First-principles data

DFT (PBE) predicts that BaCaSn$_{2}$O$_{6}$ (P4/mmm, No. 123) has a formation energy of -2.1 eV per atom.
PET-OMat-S (machine-learned potential) gives an ultrathin sheet of BiSbTe$_{3}$ a formation energy of -0.2 eV per atom.
DFT (PBE) gives ScAlP$_{2}$ (R-3m, No. 166) a formation energy of -0.8 eV per atom.
DFT-LDA predicts that TaNbC$_{2}$ (Fd-3m, No. 227) has a formation energy of -0.7 eV per atom.
r²SCAN+rVV10 predicts that half-Heusler NbFeBi (F-43m) has a formation energy of 0.1 eV per atom.
revPBE gives Al$_{2}$NP (P-4m2, No. 115) a formation energy of -0.7 eV per atom.
DFT (PBEsol) gives Ag$_{3}$Sn (Fm-3m, No. 225) a formation energy of 0.0 eV per atom. Experimentally, Ag3Sn (Pmmn) has a formation enthalpy of -18.8 kJ/mol (extrapolated from measurements at 327 to 427 K, at 298 K, by electromotive force measurements).
DFT (r2SCAN) gives TaNbTe$_{8}$ (P422, No. 89) (remark: doubtful: it includes the strain energy of another functional's geometry) a formation energy of -0.3 eV per atom.